PBEsol run on cubic As4Li4Mg3Zn (P-43m, cubic) finished: longitudinal sound speed in the polycrystalline material = 5.471 km s⁻¹, shear sound speed (polycrystalline) = 3.348 km s⁻¹, Debye temperature derived from elastic moduli = 413.7 K
PET-OMAD-S (machine-learned potential) run on NaZn3 (Pm-3m) finished: longitudinal sound speed in the polycrystalline material = 3.420 km s⁻¹, shear sound speed (polycrystalline) = 2.059 km s⁻¹, Debye temperature derived from elastic moduli = 265.0 K
PBEsol run on B1 PbS, at 3 GPa finished: longitudinal sound speed in the polycrystalline material = 3.844 km s⁻¹, shear sound speed (polycrystalline) = 2.084 km s⁻¹, Debye temperature derived from elastic moduli = 238.2 K [experimental value: PbS (Fm-3m) at ambient pressure: transverse speed of sound 1900 m/s (300 K, ultrasonic pulse-echo), Debye temperature 227 K (200 K, calorimetric); PbS (NaCl type, Fm-3m) at ambient pressure: longitudinal speed of sound 3460 m/s]
PET-OMAD-S (machine-learned potential) run on zinc-blende ZnSe (F-43m) finished: longitudinal sound speed in the polycrystalline material = 4.310 km s⁻¹, shear sound speed (polycrystalline) = 2.282 km s⁻¹, Debye temperature derived from elastic moduli = 269.5 K [experimental value: longitudinal speed of sound 4.58 km/s, transverse speed of sound 2.46 km/s, Debye temperature 271.7 K (calorimetric, extrapolated to 0 K)]
PBEsol run on L21 AlFe2V finished: longitudinal sound speed in the polycrystalline material = 7.880 km s⁻¹, shear sound speed (polycrystalline) = 4.580 km s⁻¹, Debye temperature derived from elastic moduli = 676.0 K
PBEsol run on rock-salt InN (Fm-3m) finished: longitudinal sound speed in the polycrystalline material = 6.123 km s⁻¹, shear sound speed (polycrystalline) = 3.510 km s⁻¹, Debye temperature derived from elastic moduli = 499.3 K [experimental value: InN (P63mc): Debye temperature 660 K (calorimetric, fit over narrow temperature range, heat capacity Debye fit)]
PBEsol run on TiNbH4 (P4/mmm) finished: longitudinal sound speed in the polycrystalline material = 6.710 km s⁻¹, shear sound speed (polycrystalline) = 3.226 km s⁻¹, Debye temperature derived from elastic moduli = 555.9 K
PBEsol run on trigonal GaN2Sc (P3m1, trigonal), biaxial ε_∥ = +2%, (0001) plane finished: longitudinal sound speed in the polycrystalline material = 6.802 km s⁻¹, shear sound speed (polycrystalline) = 3.453 km s⁻¹, Debye temperature derived from elastic moduli = 491.3 K
PET-OMAD-S (machine-learned potential) run on Pt (Fm-3m), at 10 GPa finished: longitudinal sound speed in the polycrystalline material = 4.164 km s⁻¹, shear sound speed (polycrystalline) = 1.546 km s⁻¹, Debye temperature derived from elastic moduli = 214.3 K [experimental value: Pt (Fm-3m) at ambient pressure: transverse speed of sound 1.67 km/s (298 K), Debye temperature 240 K (low-temperature value); Pt (fcc, Fm-3m) at ambient pressure: longitudinal speed of sound 4.075 km/s]
SevenNet-0 (machine-learned potential) run on CsCl-type CaPd finished: longitudinal sound speed in the polycrystalline material = 3.845 km s⁻¹, shear sound speed (polycrystalline) = 1.822 km s⁻¹, Debye temperature derived from elastic moduli = 217.6 K
LDA run on cubic CsI4Rb3 (Pm-3m, cubic) finished: longitudinal sound speed in the polycrystalline material = 2.386 km s⁻¹, shear sound speed (polycrystalline) = 1.221 km s⁻¹, Debye temperature derived from elastic moduli = 112.8 K
PBEsol run on orthorhombic Li2O2Pd (Immm, orthorhombic), -1.5% uniaxial deformation along [010] finished: longitudinal sound speed in the polycrystalline material = 5.787 km s⁻¹, shear sound speed (polycrystalline) = 3.074 km s⁻¹, Debye temperature derived from elastic moduli = 471.8 K
PBEsol run on antifluorite Be2C, biaxial ε_∥ = -0.8%, (001) plane finished: longitudinal sound speed in the polycrystalline material = 14.72 km s⁻¹, shear sound speed (polycrystalline) = 9.882 km s⁻¹, Debye temperature derived from elastic moduli = 1716 K
PBEsol run on antifluorite Na2Se (Fm-3m), +1% biaxial strain in the (110) plane finished: longitudinal sound speed in the polycrystalline material = 4.078 km s⁻¹, shear sound speed (polycrystalline) = 2.386 km s⁻¹, Debye temperature derived from elastic moduli = 264.8 K
PBEsol run on β-HgS finished: longitudinal sound speed in the polycrystalline material = 3.280 km s⁻¹, shear sound speed (polycrystalline) = 1.447 km s⁻¹, Debye temperature derived from elastic moduli = 165.2 K [experimental value: HgS (cinnabar, P3121): longitudinal speed of sound 2.4 km/s, transverse speed of sound 1.27 km/s; HgS (phase not stated): Debye temperature 152 K (calorimetric, extrapolated to 0 K)]
PBEsol run on rock-salt LaAs (Fm-3m) finished: longitudinal sound speed in the polycrystalline material = 4.525 km s⁻¹, shear sound speed (polycrystalline) = 2.603 km s⁻¹, Debye temperature derived from elastic moduli = 281.7 K
PBEsol run on CuAu-ordered GaAlAs2 (P-4m2) finished: longitudinal sound speed in the polycrystalline material = 5.293 km s⁻¹, shear sound speed (polycrystalline) = 3.028 km s⁻¹, Debye temperature derived from elastic moduli = 353.0 K
PET-OMAD-S (machine-learned potential) run on B2 ClCs finished: longitudinal sound speed in the polycrystalline material = 2.773 km s⁻¹, shear sound speed (polycrystalline) = 1.589 km s⁻¹, Debye temperature derived from elastic moduli = 163.0 K [experimental value: longitudinal speed of sound 2.809 km/s (ClCs type, 298 K, Hill average from single-crystal constants, ultrasonic pulse), transverse speed of sound 1.576 km/s (ClCs type, 293 K, Hill average from single-crystal constants, ultrasonic pulse), Debye temperature 176 K (ClCs type, 298 K)]
PET-OMAD-S (machine-learned potential) run on cubic AuLuSn (F-43m, cubic) finished: longitudinal sound speed in the polycrystalline material = 3.513 km s⁻¹, shear sound speed (polycrystalline) = 1.824 km s⁻¹, Debye temperature derived from elastic moduli = 211.8 K
PBEsol run on TaGa3 (I4/mmm) finished: longitudinal sound speed in the polycrystalline material = 4.946 km s⁻¹, shear sound speed (polycrystalline) = 2.876 km s⁻¹, Debye temperature derived from elastic moduli = 382.0 K
PBEsol run on AlB3N4 (P-43m), +3.38% shear strain between [110] and [001] finished: longitudinal sound speed in the polycrystalline material = 13.61 km s⁻¹, shear sound speed (polycrystalline) = 8.397 km s⁻¹, Debye temperature derived from elastic moduli = 1445 K
PBEsol run on cubic Ga3InSb4 (P-43m, cubic) finished: longitudinal sound speed in the polycrystalline material = 3.886 km s⁻¹, shear sound speed (polycrystalline) = 2.186 km s⁻¹, Debye temperature derived from elastic moduli = 232.9 K
PBE run on clausthalite (PbSe) finished: longitudinal sound speed in the polycrystalline material = 3.245 km s⁻¹, shear sound speed (polycrystalline) = 1.860 km s⁻¹, Debye temperature derived from elastic moduli = 198.1 K [experimental value: longitudinal speed of sound 3220 m/s (NaCl type), transverse speed of sound 1750 m/s, or 1.75 km/s (300 K, ultrasonic pulse-echo), Debye temperature 138 K (cubic, single crystal)]
PBEsol run on rhombohedral C2GeSi (R3m, rhombohedral), biaxial ε_∥ = +2.4%, (0001) plane finished: longitudinal sound speed in the polycrystalline material = 8.883 km s⁻¹, shear sound speed (polycrystalline) = 5.724 km s⁻¹, Debye temperature derived from elastic moduli = 815.7 K
PBEsol run on tetragonal AgAuMg2Sb2 (P-4m2, tetragonal) finished: longitudinal sound speed in the polycrystalline material = 3.774 km s⁻¹, shear sound speed (polycrystalline) = 1.801 km s⁻¹, Debye temperature derived from elastic moduli = 213.7 K
PET-OMAD-S (machine-learned potential) run on NaI (Fm-3m), at 0.5 GPa finished: longitudinal sound speed in the polycrystalline material = 2.838 km s⁻¹, shear sound speed (polycrystalline) = 1.568 km s⁻¹, Debye temperature derived from elastic moduli = 163.9 K [experimental value: NaI (Fm-3m) at ambient pressure: longitudinal speed of sound 2.72 km/s (298 K); NaI (NaCl structure, Fm-3m) at ambient pressure: transverse speed of sound 1.518 km/s (polycrystal, derived from elastic constants and density, VRH average); NaI (rocksalt, Fm-3m) at ambient pressure: Debye temperature 164 K (calorimetric, low-temperature limit)]
PBEsol run on cubic CN3Ti4 (Pm-3m, cubic) finished: longitudinal sound speed in the polycrystalline material = 10.24 km s⁻¹, shear sound speed (polycrystalline) = 6.152 km s⁻¹, Debye temperature derived from elastic moduli = 959.0 K
PBEsol run on hexagonal MgO2Zn (P-6m2, hexagonal), biaxial ε_∥ = -3%, (0001) plane finished: longitudinal sound speed in the polycrystalline material = 6.910 km s⁻¹, shear sound speed (polycrystalline) = 3.174 km s⁻¹, Debye temperature derived from elastic moduli = 481.3 K
PET-OMAD-S (machine-learned potential) run on half-Heusler MgAuSn (F-43m) finished: longitudinal sound speed in the polycrystalline material = 3.634 km s⁻¹, shear sound speed (polycrystalline) = 1.897 km s⁻¹, Debye temperature derived from elastic moduli = 225.6 K
PBEsol run on NbMo3 (Fm-3m) finished: longitudinal sound speed in the polycrystalline material = 6.378 km s⁻¹, shear sound speed (polycrystalline) = 3.350 km s⁻¹, Debye temperature derived from elastic moduli = 444.5 K
PET-OMAD-S (machine-learned potential) run on cubic As3In4Sb (P-43m, cubic) finished: longitudinal sound speed in the polycrystalline material = 3.878 km s⁻¹, shear sound speed (polycrystalline) = 2.096 km s⁻¹, Debye temperature derived from elastic moduli = 224.7 K
PBEsol run on L12 AgAu3 (Pm-3m) finished: longitudinal sound speed in the polycrystalline material = 3.419 km s⁻¹, shear sound speed (polycrystalline) = 1.328 km s⁻¹, Debye temperature derived from elastic moduli = 174.8 K